Computed values

Measurements on CuLaO2 (R-3m) find a highest zone-centre phonon of 652 cm⁻¹ (3-layer polytype, powder, Raman). hybrid DFT (HSE06) gives delafossite CuLaO2 in R-3m, #166 a dominant Raman peak frequency from the HSE06 hybrid functional of 305 cm^-1, a HSE06 Raman efficiency of the most intense line above 50 cm⁻¹ of 177.1 10⁻⁹ per cm and steradian, a HSE06 differential Raman cross section per unit volume summed over all non-LO lines above 50 cm⁻¹ of 182.9 10⁻⁹ per cm and steradian, an integrated intensity of the strongest Raman mode normalized to the total spectral area, calculated with HSE06 of 97 % and an ω_max(Γ) in HSE06 without LO-TO splitting of 643 cm^-1.

Experimentally, LaMg2 (Fd-3m) has a superconducting temperature of 1.05 K (C15). isotropic Eliashberg theory in r2SCAN gives C15 LaMg2 in Fd-3m a superconducting critical temperature Tc (isotropic Migdal–Eliashberg, r2SCAN) of 1.0 K.

DFT (r2SCAN) predicts that Sr2C12HF in P-6m2, #187 has a line resistivity at 8 nm linewidth and 300 K (square cross-section, r2SCAN with any spin-orbit coupling correction) of 13.5 μΩ cm, a r2SCAN Drude scattering time τ of electrons at room temperature, including any SOC correction of 23.6 fs, a ρph(77 K) from Ziman's formula (r2SCAN, with any SOC correction) of 1.11 μΩ cm, a plasma energy ħω_p calculated with r2SCAN, including any SOC shift of 4.70 eV, a temperature coefficient of the phonon-limited resistivity at room temperature (r2SCAN, with any spin-orbit correction) of 0.567 % per K and a ρ_max/ρ_min over crystal directions of 33.88.

phonons alone in r2SCAN, at 300 K gives Ga8Ni9Ca2 in R-3m, #166 an electron mean free path λ at room temperature (r2SCAN) of 9.5 nm.

DFT (r2SCAN) gives the (010) surface of Hg2WO4 in P21/c an ionization potential of 7.02 eV.

r2SCAN+rVV10 gives KHgSb in P63/mmc a shear modulus of 17 GPa and a modulus of elasticity of 41 GPa.

hybrid DFT (HSE06) predicts that Be4TeO7 in F-43m, #216 has a calculated direct band gap of 3.53 eV and a calculated band gap with SOC of 3.53 eV.

DFT (r2SCAN) gives ReTi3O8 in P2/m, #10 a bulk modulus B of 228 GPa.

r2SCAN+rVV10 predicts that TiP2O7 in P2_1/c, #14 has a volume of 12.4 Å^3/atom.

Meep, on r2SCAN gives W2CuGa4Al in P-4m2 (gap: HSE06, wavelength: 365, period: 100, width: 30, height: 150) a wire-grid polarisation extinction ratio for 365 nm light of 56.4 dB and a TM transmittance of the wire-grid polarizer at 365 nm of 58 %.

r2SCAN+rVV10 gives NaGaSb4 in F222 a volume of 31.8 Å^3/atom.

DFT (r2SCAN) gives Au6Pd5Sb in P4/mmm, #123 a shear modulus of 34 GPa and a modulus of elasticity of 96 GPa.

hybrid DFT (HSE06) predicts that TiGe7O16 in Cmmm, #65 has a calculated band gap with SOC of 3.85 eV.

DFT (r2SCAN) gives W3O7N in Amm2, #38 a volume of 13.4 Å^3/atom.

the RPA on formation and cohesion (on r2SCAN's orbitals) predicts that CoNi4Be8 in R-3m (remark: from ferromagnetic hcp Co) has a compound formation energy from RPA total energies of -0.31 eV atom⁻¹.

a thermal average over PBEsol's bands (fitted to HSE06's) gives delafossite AlAgO2 in R-3m, #166 (carriers: electrons) an n-type conductivity effective mass from HSE06 bands of 0.540 m0.

r2SCAN+U predicts that Ti4BiLu3O14 in R-3m, #166 has an E_form of -3.32 eV atom⁻¹.

Boltzmann equation in PET-MAD, on a structure that the potential relaxed and DFT didn't gives InAg2TlO4 in P-3m1, #164 (temperature: 300, grain: 50) a coherence (tunnelling) conductivity normalised to total κL at room temperature (BTE, MLIP force constants) of 2.84 %, a Γ_4ph/Γ_total of heat-carrying modes (300 K, BTE, ML potential) of 15.8 %, a thermal-conductivity-weighted median phonon mean free path at room temperature from the BTE with a machine-learning interatomic potential of 25.5 nm, an a-axis lattice thermal conductivity at room temperature (BTE, machine-learned potential) of 6.96 W/(m K), a bb component of the lattice thermal conductivity tensor at room temperature (BTE with MLIP force constants) of 6.96 W/(m K) and a c-axis κ_lat at room temperature from Boltzmann transport with a machine-learned force field of 7.25 W/(m K).

DFT (r2SCAN) predicts that Li2TeO4 in P4_122, #91 has an E_form of -1.68 eV atom⁻¹.

DFT (r2SCAN) predicts that HfBeSiO5 in P1, #1 has a density of 5.62 g/cm3, an energy relative to competing phases of 210 meV atom⁻¹ and a cohesive energy per atom of 6.75 eV atom⁻¹.

DFT-PBEsol gives YTa2NbO6 in Cmcm a net spin moment of 0.00 μB per atom.

r2SCAN+rVV10 gives Zr7Mg4N11 in C2/m, #12 an energy width ΔE of the transparent range above the lowest plasmon resonance of 0.74 eV, an energy width of the hyperbolic regime of 0.41 eV, a CIE 1976 a,b chroma of 14, a lightness in CIE L*a*b* colour space of 45, a CIELAB red–green component of 6 and a yellowness (b*) of -13.

r2SCAN+rVV10 gives NbS2 in C2/m, #12 a volume of 19.5 Å^3/atom.

DFT (r2SCAN) gives TiPb6O8 in P2_1/c, #14 a net spin moment of 0.00 μB per atom.